We ran r2SCAN+rVV10 on LiMg3CoO5 (R3m) and found that its mean atomic volume is 8.9 A^3/atom. When ReAlSi (I4mm) is calculated with r2SCAN meta-GGA, the mean atomic volume is 13.5 A^3/atom. When La2O2Te (I4/mmm) is measured, the volume is 22.13 Å³/atom (diffraction). We ran r2SCAN meta-GGA on La2O2Te (P-3m1) and found that its mean atomic volume is 22.6 A^3/atom. We ran r2SCAN meta-GGA on Y5AlSn2 (Cmcm) and found that its mean atomic volume is 28.4 A^3/atom. When MgPd5Se (P4/mmm) is calculated with r2SCAN meta-GGA, the mean atomic volume is 16.0 A^3/atom. When Rb2PbGeBr6 (Pc) is calculated with r2SCAN meta-GGA, the mean atomic volume is 36.4 A^3/atom. Experiment gives LiNbO3 (R-3) a volume of 11.26 Å³/atom (diffraction). We ran DFT (PBEsol) on ilmenite-type LiNbO3 and found that its mean atomic volume is 11.1 A^3/atom. We ran r2SCAN+rVV10 on MoIn5Se2 (P-3m1) and found that its mean atomic volume is 23.9 A^3/atom. In the lab, KBH4 (P42/nmc) shows a volume of 12.01 Å³/atom (diffraction). When KBH4 (P6_3mc) is calculated with r2SCAN+rVV10, the mean atomic volume is 11.2 A^3/atom. We ran r2SCAN meta-GGA on TiNbN2 (R-3m) and found that its mean atomic volume is 10.1 A^3/atom. We ran r2SCAN meta-GGA on RbGeH3 (P2_1/m) and found that its mean atomic volume is 18.9 A^3/atom. When wurtzite GeSi (P6_3mc) is calculated with HSE06+D3, the mean atomic volume is 20.7 A^3/atom. We ran r2SCAN+rVV10 on RhAsS (P213) and found that its mean atomic volume is 16.2 A^3/atom. We ran r2SCAN meta-GGA on MgIr2Al (Fm-3m) and found that its mean atomic volume is 13.9 A^3/atom. When BaMoOsP2 (I-4m2) is calculated with BEEF-vdW, the mean atomic volume is 20.8 A^3/atom. We ran r2SCAN meta-GGA on CsBa2LaO4 (Cmmm) and found that its mean atomic volume is 21.1 A^3/atom.